r²SCAN predicts that a neutral Al vacancy in MnFe2Al (F-43m) (32-atom cell) (remark: doubtful: the cell may not be fully relaxed) has a M_tot per cell of 17.73 μB and a largest on-site spin moment of 3.368 μB.
Measurements on undoped AgInO2 (3-layer polytype, R-3m) find a band gap of 2.05 eV (powder, diffuse reflectance). B1WC predicts that Sc substituting for In in delafossite AgInO2 (R-3m) (1 in 7) has a theoretical largest eigenvalue gap in the neighborhood of the Fermi level of 1.855 eV and a theoretical energy separation between the highest filled and lowest empty states of 1.855 eV.
PBEsol gives a neutral Mg vacancy (V_Mg) (14-fold site) in CaMg6Cu6 (P6/mmm) (39-atom host supercell, chemical potentials taken from the elemental phases) (remark: doubtful) a formation energy E_f of 0.4 eV.
LDA gives an In4GaAs2Sb3(010) slab (Imm2) (8.9 Å slab) (remark: doubtful: it includes the strain energy of another functional's geometry) a γ_surf of 0.6 J/m2.
r²SCAN predicts that an Ag8Ga(100) slab (I4/mmm) (8.5 Å slab) has a ⟨d_NN⟩ of 2.803 Å, a height difference between the highest and lowest nuclei in the film of 7.014 Å and a min. internuclear distance of 2.758 Å.
HSE06 gives the (100) surface of Au3InSb2 (I4/mmm) (7.9 Å film) a workfunction of 4.7 eV.
r²SCAN predicts that Ca5Ag2Al (Fmmm) has a unit-cell parameter a of 11.37 Å, a b of 11.37 Å and a lattice constant c of 14.78 Å.
r²SCAN predicts that WIrCo2 (Cmcm) has a heat of formation of -0.1 eV/atom.